Calculations on Ca3GeN3 in R-3 with r2SCAN, averaged at 300 K, over all directions yield a mean hole mass of 1.48 mₑ.

With r2SCAN+U, we obtain for Ca3BeCo16O32 in P1 a bulk modulus of 107 GPa.

With r2SCAN+rVV10, we obtain for hexagonal AlTi₂V₂N₃ in No. 194 a volume of 10.7 Å³/atom.

Calculations on monoclinic Sr₃Ta₂O₈(221̄) in No. 15 with DFT (r2SCAN) yield a surface energy of 0.65 J/m2.

Calculations on monoclinic Mg₁₆Cr₇N₂₄S in No. 6 with DFT (r2SCAN) yield a volume of 11.6 Å³/atom.

With DFT (r2SCAN), we obtain for monoclinic ScVO₄ in No. 13 a formation energy of -3.08 eV/atom.

When HgS (F-43m) is measured, the formation enthalpy is -46.7 kJ/mol (298.15 K, critically selected value). With r2SCAN+rVV10, we obtain for metacinnabar (HgS) a formation energy of -0.20 eV/atom.

Calculations on rhombohedral Rb₈Ta₆O₁₉ in No. 148 with DFT (r2SCAN) yield a shear modulus of 7 GPa and a Young's modulus of 19 GPa.

Calculations on the (103) surface of Ba16Cu32O31S in Imm2 with DFT (r2SCAN) yield a surface energy of 0.72 J/m2.

Calculations on orthorhombic W₃Mo₅ in No. 25 with DFT (r2SCAN) yield a calculated band gap of 0.00 eV.

Calculations on cubic LiGdCu₄ in No. 216 (pH: 7) with a Pourbaix diagram (r2SCAN, with tabulated energies of ions and oxides) yield a driving force to decompose in water at pH 7 and 0 V of 1.34 eV per atom, a share of its atoms other than O and H that dissolve or leave as gas at pH 7 and 0 V of 33 % and a volume of the solids with oxygen that it turns into at pH 7 and 0 V, over its own of 0.0.

Calculations on trigonal BaZnO₂ in No. 152 with an optimally tuned hybrid with spin-orbit coupling yield a calculated band gap of 4.65 eV.